r2SCAN+rVV10 predicts that NiMnSb (111) (F-43m) on top of Ru (0001) (P6_3/mmc) has a work of separation of 3.57 J/m^2, a shortest interfacial contact distance of 2.31 Å and a contact potential difference Φ(NiMnSb) − Φ(Ru) of -1.19 eV.
HSE06 with r2SCAN's spin-orbit shift gives a vertical GeBi2Te4/GaS heterostructure of monolayers a calculated bandgap of GaS of 3.30 eV.
r2SCAN+rVV10 with HSE06 band edges predicts that I4/mmm Sr4As2O(110) on P42/mnm TiO2(110) has a valence band lineup (Sr4As2O measured from TiO2) of 2.83 eV and a conduction band lineup (Sr4As2O measured from TiO2) of 1.21 eV.
r2SCAN+rVV10 gives Al (100) (Fm-3m) on top of OsP2 (101) (Pnnm) a shortest interfacial contact distance of 2.30 Å and a dipole potential step across the interface of -0.344 eV.
r2SCAN predicts that HfCuGeAs (space group P4/nmm) has a work of adhesion Wad on Zn(0001) (r2SCAN) of 1.27 J/m^2.
r2SCAN+rVV10 with HSE06 band edges predicts that Fm-3m GeTe(100) on Cmcm CaSO4(010), fit 2 has a valence band lineup (GeTe measured from CaSO4) of 4.14 eV and a conduction band lineup (GeTe measured from CaSO4) of -3.80 eV.
r2SCAN+rVV10 predicts that Nd (0001) (P6_3/mmc) on top of AlAs (110) (F-43m) has a shortest interfacial contact distance of 2.91 Å and a dipole potential step across the interface of -1.20 eV.
r2SCAN+rVV10 with HSE06 band edges predicts that ZnSe (100) (F-43m) on a ZnP2 (001) (P4_32_12) substrate has a valence band lineup (ZnSe measured from ZnP2) of -0.109 eV and a conduction band lineup (ZnSe measured from ZnP2) of 0.108 eV.
a dielectric-dependent hybrid with spin–orbit coupling gives the SrHf0.5Ge0.5O3/KNb0.75Sb0.25O3 interface, pseudomorphic on CaSn0.75Ti0.25O3(001) (remark: this method failed a lab check: barrier for electrons) a conduction band lineup (KNb0.75Sb0.25O3 measured from SrHf0.5Ge0.5O3) of -3.86 eV.
r2SCAN+rVV10 with HSE06 band edges gives Sr2TiO4 (001) (I4/mmm) on a LaOF (001) (P4/nmm) substrate a valence band lineup (Sr2TiO4 measured from LaOF) of -0.592 eV and a conduction band lineup (Sr2TiO4 measured from LaOF) of -3.45 eV.
r2SCAN+rVV10 with HSE06 band edges gives BaGeF6 (11-20) (R-3m) on an Al2O3 (0001) (R-3c) substrate a valence band lineup (BaGeF6 measured from Al2O3) of -1.84 eV and a conduction band lineup (BaGeF6 measured from Al2O3) of -1.48 eV.
r2SCAN+rVV10 gives Al2O3 (100) (C2/m) on top of BaTiO3 (100) (Amm2) a work of separation of 1.99 J/m^2, a shortest interfacial contact distance of 1.96 Å and a dipole potential step across the interface of 0.568 eV.
Measurements on BaS3 (P-421m) find an optical gap of 2.6 eV (give or take 0.1, at room temperature, from a Tauc plot of transmittance, on a polycrystalline film) and a band gap of 2.51 eV (nanostructure, diffuse reflectance). HSE06 gives BaS3 (space group P-42_1m, tetragonal) a calculated smallest direct gap of 2.47 eV and a calculated band gap with SOC of 2.45 eV.
r2SCAN+rVV10 gives Fm-3m NaH(100) on Pm-3m SrTiO3(100) a work of separation of 0.980 J/m^2, a shortest interfacial contact distance of 2.05 Å and a dipole potential step across the interface of -2.06 eV.
r2SCAN gives ReSi3/HfO2 (remark: a learned potential made the glass; this method failed a lab check: effective work function on HfO₂) a metal gate effective work function of 3.75 eV.
r2SCAN+rVV10 with HSE06 band edges gives BaZnOS (010) (Cmcm) with a TiN (100) (Fm-3m) overlayer (remark: this method failed a lab check: a barrier's change between two metals on one substrate) an n-type Schottky barrier height of 0.258 eV and a p-type Schottky barrier height of 3.12 eV.
a dielectric-dependent hybrid with spin–orbit coupling gives the Sr0.5Pb0.5HfO3/PbTiO3 interface, pseudomorphic on PrScO3(001) (remark: this method failed a lab check: barrier for electrons) a conduction band lineup (PbTiO3 measured from Sr0.5Pb0.5HfO3) of -1.56 eV.
r2SCAN predicts that ZnMoN2 (space group P6_3mc, hexagonal) has an average volume per atom of 10.5 Å3/atom.
r2SCAN+rVV10 with HSE06 band edges predicts that SiO2 (101) (I-42d) on a ZrSiO4 (110) (I4_1/amd) substrate has a valence band lineup (SiO2 measured from ZrSiO4) of -0.128 eV and a conduction band lineup (SiO2 measured from ZrSiO4) of 1.21 eV.
r2SCAN+rVV10 predicts that Mg (10-11) (P6_3/mmc) on top of V6Si5 (010) (Ibam), fit 3 has a work of separation of 2.20 J/m^2, a shortest interfacial contact distance of 2.63 Å and a contact potential difference Φ(Mg) − Φ(V6Si5) of -0.935 eV.
r2SCAN+rVV10 predicts that ZnS (100) (F-43m) on top of Tb2O2Te (102) (I4/mmm), fit 2 has a work of separation of 1.01 J/m^2, a shortest interfacial contact distance of 1.97 Å and a dipole potential step across the interface of 1.18 eV.
r2SCAN+rVV10 gives Zr2Si (001) (I4/mcm) on top of IrO2 (110) (P4_2/mnm) a work of separation of 5.58 J/m^2, a shortest interfacial contact distance of 2.08 Å and a contact potential difference Φ(Zr2Si) − Φ(IrO2) of -1.89 eV.
r2SCAN+rVV10 gives Au (111) (Fm-3m) on top of SiC (110) (F-43m) (remark: this method failed a lab check: work of separation) a work of separation of 2.25 J/m^2.
r2SCAN+rVV10 gives Fm-3m Cu(111) on Pnma SnSe(100) (remark: this method failed a lab check: work of separation) a work of separation of 1.13 J/m^2.